Calculated properties

HSE gives a Pt atom occupying a Ru lattice site (Pt_Ru) in tetragonal Sc₄RuAg [P4/mmm, tetragonal] (1 in 4) a substitution energy of -0.7 eV.
PBEsol+DMFT gives a F atom occupying an O lattice site (F_O) in rhombohedral CrSnO₂ [R3̄m, rhombohedral] (1 in 14) a largest lasting moment of a d shell in the paramagnet of 2.940 μB and a largest instantaneous moment of a d shell of 3.072 μB.
r²SCAN gives a (101̄0)-oriented surface of trigonal Mg₂Ag₃In [P3̄m1, trigonal] (8.1 Å film) a surface energy of 0.8 J/m².
PET-OMat-S (machine-learned potential) gives a neutral Ru vacancy defect (Vac_Ru) in tetragonal Ba₃Ru₂O₇ [I4/mmm, tetragonal] (24-atom cell, from the pure elements) a formation energy of 2.3 eV.
r²SCAN predicts that Nb2Ru [P-3m1] has a density of states within about 0.4 eV of the Fermi level of 0.527 states/eV per atom.
GGA-PBEsol predicts that a (101̄0)-oriented surface of trigonal Fe₂Co [P3̄m1, trigonal] (13.7 Å film) has a net magnetic moment of 2.3 μB per atom.
GGA-PBEsol predicts that trigonal Ni₄Co₈Pd₃Pt [P3m1, trigonal] has a density of 10.83 g/cm³, a mean distance to the nearest neighbour of 2.449 Å, a lattice constant a of 5.140 Å, a lattice constant c of 8.184 Å, a mean distance from Pd to its 12 nearest neighbours of 2.607 Å and a mean distance from Pt to its 12 nearest neighbours of 2.604 Å.
mBEEF gives monoclinic Ba₃YSb₃ [C2/c, monoclinic] a calculated widest gap near the Fermi level of 0.715 eV and a calculated gap between filled and empty levels of 0.715 eV.
HSE gives rhombohedral YScPd₄Sn₂ [R3̄m, rhombohedral] a density of states within about 0.2 eV of the Fermi level of 0.367 states/eV per atom.
sX-LDA predicts that a (112̄0)-oriented surface of trigonal RbScGeBr₆ [P312, trigonal] (7.0 Å film) has an ionization potential of 7.2 eV.
HISS predicts that a neutral Ir vacancy defect (Vac_Ir) in tetragonal IrPd₃ [I4/mmm, tetragonal] (32-atom cell) has a density of states within about 0.4 eV of the Fermi level of 0.715 states/eV per atom.
In the lab, K2CdO2 (Pbcn) shows a = 10.089, b = 6.186, c = 6.152 Å (diffraction, on the paper's own axes). HSE gives orthorhombic K₂CdO₂ [Pbcn, orthorhombic] a lattice constant a of 10.04 Å, a lattice constant b of 6.207 Å, a lattice constant c of 6.191 Å, a density of 3.833 g/cm³, a mean distance to the nearest neighbour of 2.372 Å and a shortest distance between two atoms of 2.184 Å.
r2SCAN+D3(BJ) predicts that a sheet of VSe5 has a spin polarisation near the Fermi level of 39.68 % and a largest spin moment on one atom of 1.305 μB.
PBEsol+SOC gives a N atom occupying an O lattice site (N_O) (next to 2 H) in monoclinic H₂FePO₅ [C2/c, monoclinic] (3.33% N) (remark: not the ground state; doubtful: the moment doesn't fit the electron count, so bands are partly filled on this k-mesh) a net spin moment of the cell of 28.85 μB, a largest spin moment on one atom of 4.026 μB and a largest orbital moment on one atom, in size of 0.021 μB.
rVV10 gives the (11-20) surface of MgSn2As2 [R-3m] (4.0 Å film) an ionization potential of 4.6 eV.
LDA predicts that an Au atom occupying a Rh lattice site (Au_Rh) (13-fold site) in tetragonal YSc₂Rh₃ [P4/mmm, tetragonal] (1 in 12) (remark: doubtful: it includes the strain energy of another functional's geometry) has a substitution energy of 0.3 eV.
HSE predicts that a (100)-oriented surface of tetragonal Ir₄Pt₅ [I4/mmm, tetragonal] (16.5 Å film) has a calculated band gap of 0.0 eV.
GGA-PBEsol predicts that neutral Pd on the Zn site (Pd_Zn) (site 2 of 3) in tetragonal La₂Pd₃Zn₄Al [P4̄m2, tetragonal] (30-atom cell, from the pure elements) has a formation energy of -0.2 eV.
HSE predicts that monoclinic LaAlNb₂O₈ [P2, monoclinic] has a mean distance from Nb to its 4 nearest neighbours of 1.916 Å.
r²SCAN predicts that the (001) surface of Bi5Se8 [F-43m] (6.0 Å film) has a mean distance to the nearest neighbour of 2.691 Å, a distance between the film's outermost nuclei of 3.182 Å and a shortest distance between two atoms of 2.655 Å.
HSEsol predicts that a (001)-oriented surface of tetragonal Ti₂Rh [I4/mmm, tetragonal] (9.7 Å film) (remark: doubtful: it includes the strain energy of another functional's geometry) has a surface energy of 3.2 J/m².
In experiments on NbN (P-6m2), a = 2.95, c = 2.772 Å (WC type, N-deficient, NbN0.80-NbN0.90). r²SCAN gives WC-type NbN [P-6m2] a lattice constant a of 2.953 Å and a lattice constant c of 2.876 Å.
HSE gives rhombohedral Ba₂Pd₆AuB [R3̄m, rhombohedral] a density of states within about 0.4 eV of the Fermi level of 0.196 states/eV per atom.
PET-OMat-S (machine-learned potential) gives a (100)-oriented surface of tetragonal ScFe₄As₂ [P4₂/mnm, tetragonal] (3.5 Å film) a surface energy of 1.5 J/m².